{"compound": "Y5Se5S2", "space_group": "C2/m", "method": "r²SCAN+rVV10", "L* (CIELAB colour)": 50, "CIELAB a*": -1, "CIE b*": -9, "C* value in CIELAB color space": 9}
{"compound": "Nd2TeO6", "space_group": "P212121", "measured": "formation enthalpy = -2426 kJ/mol (at 298 K, from vapour pressures and drop calorimetry)", "method": "r²SCAN", "remark": "4f levels left out", "energy above the ground-state hull [meV per atom]": 0.0, "calculated density [g/cm^3]": 6.54, "formation enthalpy with spin-orbit coupling [eV per atom]": -2.691}
{"compound": "MnSb4O12", "space_group": "P1", "method": "r²SCAN+U", "Bader partial charge averaged over Mn sites [e]": 1.99, "Bader partial charge averaged over Sb sites [e]": 3.12, "Bader partial charge averaged over O sites [e]": -1.21}
{"compound": "Ni13Pt3", "space_group": "Amm2", "method": "r²SCAN", "product of resistivity and electron mean free path along the least favourable axis [×10⁻¹⁶ Ω m²]": 7.80, "spin polarization P of the electric current [%]": 38}